First-principles data

crystal  symmetry  case  expt.  method  result
CsKLiBiO3  P21/m  temperature: 300  -  DFT-r2SCAN  LTC in the direction of easiest heat flow at 300 K from the phonon Boltzmann equation at the r2SCAN level 1.44 W m-1 K-1; lattice contribution to the thermal conductivity at 300 K (directional average, single isotope per element, r2SCAN + BTE) 1.11 W m-1 K-1; four-phonon contribution to the total scattering rate of heat-carrying phonons at 300 K (BTE, r2SCAN) 21.0 %; mean free path above which phonons carry half of the heat at 300 K (Boltzmann transport, r²SCAN) 10.0 nm; κ_ph,a (300 K, r2SCAN BTE) 1.04 W m-1 K-1; lattice thermal conductivity along the b axis at 300 K (BTE, r2SCAN) 1.44 W m-1 K-1
Be₃Al₂Si₆O₁₈ beryl  -  -  linear thermal expansion coefficient 0.7 10⁻⁶/K (300 K, X-ray cell parameters of Morosin), Grüneisen parameter 0.09 (beryl, 298 K)  r2SCAN, quasi-harmonic to first order  α_V/3 at 300 K (r2SCAN) 0.3 ppm/°C; linear thermal expansivity α averaged from 300 K to 1000 K using the r2SCAN meta-GGA 1.9 ppm/°C; average Grüneisen parameter at 300 K (r2SCAN) 0.09; r2SCAN thermal pressure coefficient at 300 K 0.18 MPa/K
rhombohedral thallium lutetium oxide (TlLuO₂)  R3̄m, rhombohedral  -  -  an independent-particle absorption spectrum (r2SCAN, shifted to HSE06's gap)  calculated absorption onset relative to the band gap 0.22 eV; Δn(589 nm) 0.489; n at 589 nm 2.88
tetragonal calcium bismuth oxide (Ca₁₁Bi₂O₁₁)  I4/mmm, tetragonal  -  -  DFT-r2SCAN  ΔR between polarizations at 633 nm 49 points
orthorhombic LaAsS  Pnma, orthorhombic  -  -  r2SCAN+D4  formation energy per atom -1.93 eV atom⁻¹
ZnSb2O6  P42/mnm  temperature: 300  -  Boltzmann equation in PET-MAD, on a structure that the potential relaxed and DFT didn't  relative weight of the Wigner coherence term in κ_lat at 300 K (BTE with an ML interatomic potential) 2.12 %; relative contribution of four-phonon processes to the scattering of heat-carrying modes at 300 K, from the Boltzmann transport equation with a machine-learned potential 7.1 %; MFP below which phonons contribute 50% of κ_lat at 300 K (ML potential, BTE) 53.5 nm; MLIP lattice thermal conductivity in the a direction at 300 K from the phonon BTE 17.93 W m-1 K-1; MLIP-BTE κ_l ∥ b at 300 K 17.93 W m-1 K-1; phonon thermal conductivity along the c axis at 300 K from the BTE with an ML potential 17.63 W m-1 K-1
tetragonal zinc beryllium telluride (ZnBeTe₂)  P4̄m2, tetragonal  -  -  an optimally tuned hybrid (PBE-based, with a spin-orbit correction)  offset of the lowest direct gap above the band gap, calculated with the optimally tuned hybrid 0.25 eV
monoclinic copper gold oxide (CuAuO₃)  Cc, monoclinic  -  -  DFT-HSE06  calculated lowest direct bandgap 1.96 eV
ZnAlPSe  R3m  -  -  r2SCAN+rVV10  shear modulus μ 41 GPa; Young's modulus E 104 GPa
tetragonal germanium ditelluride  I4̄2d, tetragonal  temperature: 300  -  DFT-HSE06  HSE06 BTE lattice thermal conductivity κ_L in the best-conducting direction at 300 K 1.64 W m-1 K-1; directionally averaged lattice thermal conductivity κ_L of the isotopically pure crystal at 300 K from the HSE06 phonon BTE 1.38 W m-1 K-1; fraction of the scattering of heat-carrying phonons arising from four-phonon (4ph) processes in an HSE06 Boltzmann transport calculation at 300 K 21.0 %; Λ_50 at 300 K (phonon BTE, HSE06) 17.3 nm; a-axis lattice thermal conductivity at 300 K (BTE, HSE06) 1.21 W m-1 K-1; lattice thermal conductivity κ_b at 300 K from HSE06 BTE calculations 1.21 W m-1 K-1
Ru3IrSb6As3Te3  R3  temperature: 300, grain: 50  -  Boltzmann equation in PET-MAD, on a structure that the potential relaxed and DFT didn't  average lattice thermal conductivity at 300 K for a grain size of 50 nm (BTE, machine-learning potential) 2.98 W m-1 K-1
Ba2RuC18H18Cl6  P-1  -  -  the Bethe-Salpeter equation (on r2SCAN's bands)  BSE-calculated electron–hole binding energy of the lowest-lying spin-singlet exciton 2.562 eV; exciton singlet–triplet splitting 513.2 meV; splitting between the lowest singlet and the first non-dark singlet 2053 meV